Calculated properties

DFT (LDA) gives orthorhombic PtSi (-1.5% biaxial strain in the (100) plane) a density of states within about 0.2 eV of the Fermi level of 0.237 states/eV per atom, an energy relative to the unstrained cell of 6.401 meV/atom and a mean in-plane stress, positive in tension of -4.650 GPa.
DFT-r2SCAN predicts that Mg3CdAs8 (C222) has an electron effective mass of 0.16 electron masses.
DFT-HSE06 predicts that BaCu2SnS3Se (P1) has a theoretical band gap of 2.1 eV. As measured, BaCu2SnS3Se (P31) has a band gap of 1.8 eV.
DFT (LDA) predicts that NiB (Cmcm) has a density of states within about 0.2 eV of the Fermi level of 0.276 states/eV per atom and a mean Fermi velocity of 4.651 10⁵ m/s.
OFR2 gives CoGe2 (Cmce) (-1.5% biaxial strain in the (001) plane) a theoretical band gap of 0.0 eV. Experimentally, unstrained CoGe2 (phase not stated) has a band gap of 0 eV (metallic, no gap).
vdW-DF-C09 gives K3TaTe4 (I-43m) a formation energy of -0.8 eV per atom.
DFT-PBEsol predicts that CaC4S4 (I41/amd) (remark: doubtful) has an electron effective mass of 0.88 electron masses.
DFT-HSE06 gives Li3Ag (Cmmm) a theoretical band gap of 0.0 eV.
DFT-r2SCAN predicts that SrSb (Immm) has a density of 4.358 g/cm³, a mean distance to the nearest neighbour of 3.123 Å, a lattice constant a of 4.944 Å, a lattice constant b of 7.128 Å, a lattice constant c of 9.056 Å and a mean distance from the Sb site to its first shell of neighbours of 2.883 Å.
DFT (LDA) gives CrB-type YSi a lowest optical phonon at the zone centre (negative if imaginary) of 153.0 cm⁻¹.
PET-OMat-S (machine-learned potential) gives HfNiSi2 (Pmn21) (remark: without LO-TO splitting) a highest zone-center phonon of 398 cm⁻¹.
LAK gives B3PAsSb (P3m1) a volume of 15 Å³ per atom.
MACE-MPA-0 (machine-learned potential) gives Cd5ZnS3Se3 (R3) (remark: without LO-TO splitting) a highest zone-center phonon of 249 cm⁻¹.
DFT-HSE06 predicts that Sn5Ge4Si (I-4) has a formation energy of 0.1 eV per atom.
DFT-HSE06 gives MgSbSe2Br (C2/m) a lowest optical phonon at the zone centre (negative if imaginary) of 45.97 cm⁻¹.
DFT-PBEsol predicts that Ba4SbCl5 (Immm) (remark: without LO-TO splitting) has a highest zone-center phonon of 178 cm⁻¹.
HSE12s+SOC gives V4C2AsSe (P-6m2) (on the lattice of Ti4C2AsSe) a theoretical band gap of 0.0 eV.
DFT-r2SCAN predicts that CdHg2ZnS4 (Cm) (-1% uniaxial strain along [100]) has an energy relative to the unstrained cell of 0.532 meV/atom and a uniaxial stress, positive in tension of -0.704 GPa.
DFT-HSE06 predicts that Sr2CuRuFe2Si4 (C222) has a theoretical band gap of 0.0 eV.
MACE-MPA-0 (machine-learned potential) predicts that MgCdZnS3 (P3m1) (-1.2% biaxial strain in the (0001) plane) has an energy relative to the unstrained cell of 2.206 meV/atom and a mean in-plane stress, positive in tension of -1.289 GPa.
DFT-r2SCAN gives VFeF6 (R-3) a formation energy of -3.0 eV per atom.
DFT-PBEsol gives CsAcSe2 (P63/mmc) (-0.8% biaxial strain in the (11-20) plane) a volume of 37 Å³ per atom.
DFT-HSE06 predicts that MgZnO2 (P4/nmm) (+3% uniaxial strain along [100], other dimensions held) has a theoretical band gap of 3.7 eV. Measurements on MgZnO2 (alloy, P63mc) find a band gap of 4.5 eV (film).
DFT-r2SCAN predicts that MgCdTe2 (P-4m2) has a static dielectric constant of 9.